Calculated properties

PET-OMat-S (machine-learned potential) predicts that K5PS (P4/mmm, tetragonal) has a VRH shear modulus G of 10.15 GPa, a Hill Young's modulus EH of 25.19 GPa, a C11 of 32.55 GPa, a C12 of 6.66 GPa, a C13 of 10.96 GPa and a C33 of 24.31 GPa.
GGA-PBEsol gives CsKCd2SPo2 (Cm, monoclinic) (+3.6% biaxial strain in the (001) plane) a lowest optical phonon frequency at Γ (imaginary shown as negative) of 38.84 cm-1.
SevenNet-l3i5 (machine-learned potential) gives Ca3W2N6 (I4/mmm, tetragonal) a lowest optical phonon frequency at Γ (imaginary shown as negative) of -72.04 cm-1.
EAM (force field) gives Ta2Co (I4/mcm, tetragonal) (+2% biaxial strain in the (110) plane, other dimensions held) a strain energy Es of 13.53 meV atom⁻¹ and an average in-plane stress (tensile positive) of 6.724 GPa.
HSE06 predicts that barium disulfide (BaS2) (Immm, orthorhombic) (+3.6% biaxial strain in the (010) plane) has a largest S–ligand distance in the first coordination shell of 2.089 Å and an out-of-plane strain normal to (010) of -2.660 %.
vdW-DF-cx predicts that MgZrNi2 (Amm2, orthorhombic) has an electronic DOS in a window of about ±0.2 eV centered on the Fermi energy of 0.708 states/eV per atom.
MACE-MPA-0 (machine-learned potential) gives MgAl2O4 (Cmcm) (+1% uniaxial strain along [001]) a volume per atom of 8.9 A^3/atom. Experiment gives unstrained MgAl2O4 (Fd-3m) a volume of 9.87 Å³/atom (diffraction).
r²SCAN gives TaPdGe (P-6m2, hexagonal) (remark: doubtful) a mean carrier speed at the Fermi energy of 3.221 10⁵ m/s.
GGA-PBEsol predicts that CsSnAlF6 (P1, triclinic) has a lowest optical phonon frequency at Γ (imaginary shown as negative) of 49.20 cm-1, a mean electronic dielectric constant ε∞ of 2.453 and a long-wavelength refractive index n∞ averaged over polarisation directions of 1.566.
GW (G0W0 from r2SCAN) predicts that Zr3TiAg4In4 (P-43m) (remark: doubtful: the gap is so narrow that the bands may be crossed or inverted) has a computed energy gap of 0.09 eV.
PET-MAD-S 1.6 (machine-learned potential) predicts that Cu2InAlS3Se (P1, triclinic) has a volume per atom of 20.5 A^3/atom.
r2SCAN50 gives BaTl2Te4 (P4/nbm, tetragonal) a computed lowest direct bandgap of 2.084 eV.
SG4 predicts that tetragonal scheelite BiVO4 (I41/a) (+2% biaxial strain in the (001) plane, other dimensions held) has a computed lowest direct bandgap of 2.216 eV.
vdW-DF-cx predicts that Li3H2F (P-3m1, trigonal) has a bulk modulus B0 of 46 GPa.
r²SCAN gives BaAgAu2Ga (I-4m2, tetragonal) a density ρ of 9.854 g/cm3, an average nearest-neighbor distance ⟨dNN⟩ of 2.879 Å, a unit cell dimension a of 4.509 Å, a lattice constant c of 11.75 Å and an average distance from the Ag site to its 4 nearest neighbors of 2.729 Å.
PET-OMAD-S (machine-learned potential) gives TaMoCuPt (Pmmm, orthorhombic) a bulk modulus B0 of 228 GPa.
GGA-PBEsol predicts that Cu2ZnPbS4 (I-42m) has a volume per atom of 20.2 A^3/atom.
GGA-PBEsol predicts that Ba3Sb2O8 (R-3m, rhombohedral) has a formation energy of -2.17 eV atom⁻¹.
GGA-PBEsol predicts that Ta2NbSi (Ama2) has an electronic DOS in a window of about ±0.4 eV centered on the Fermi energy of 0.972 states/eV per atom and a maximum zone-centre phonon frequency ω_max of the modelled cell of 268.4 cm-1.
PET-MAD-S 1.6 (machine-learned potential) gives V4Pd (I4/mmm, tetragonal) a formation energy of -0.11 eV atom⁻¹.
PET-OMat-S (machine-learned potential) gives NbMoB2 (Pmc21, orthorhombic) a bulk modulus B0 of 270 GPa.
PBEsol+D4 predicts that NaHF (C2/m, monoclinic) (remark: without LO-TO splitting) has a top zone-centre optical mode of 4040 cm-1.
r²SCAN gives NiMo3Se8 (R-3, rhombohedral) (remark: doubtful) an electronic DOS in a window of about ±0.4 eV centered on the Fermi energy of 0.233 states/eV per atom, a near-EF spin polarization of -74.27 % and a max. atomic spin moment ms of 1.796 μ_B.
PBEsol+DMFT gives Nb3Ta2Mo (Amm2, orthorhombic) a maximum dynamically screened moment of a d shell in the paramagnetic state of 0.132 μ_B, a maximum equal-time d-shell moment of 1.745 μ_B and a quasi-particle mass in units of the bare band mass of 1.076.
HISS gives HfMoGe (Pnma, orthorhombic) an electronic DOS in a window of about ±0.4 eV centered on the Fermi energy of 0.292 states/eV per atom.
HSEsol predicts that AuCu4In (F-43m, cubic) has a computed energy gap of 0.00 eV.
r2SCAN+D3(BJ) gives Al2Ge4O11 (P-1, triclinic) a formation energy of -2.20 eV atom⁻¹.
TASK gives Sr2CdPAs (P21/m, monoclinic) an electron effective mass m* of 0.35 mₑ.
HSEsol gives RbPSe3 (Immm, orthorhombic) a computed lowest direct bandgap of 1.496 eV.
HSE06+D3(BJ) predicts that InSnTe3 (P-31m, trigonal) has a volume per atom of 32.1 A^3/atom.
r²SCAN predicts that LuAuGe (P63mc, hexagonal) (+2% uniaxial strain along [1-100], other dimensions held) has a strain energy Es of 4.383 meV atom⁻¹ and an axial stress under uniaxial loading (tensile positive) of 3.406 GPa.
r²SCAN gives CuPd3 (I4/mmm) a lowest optical phonon frequency at Γ (imaginary shown as negative) of 119.5 cm-1.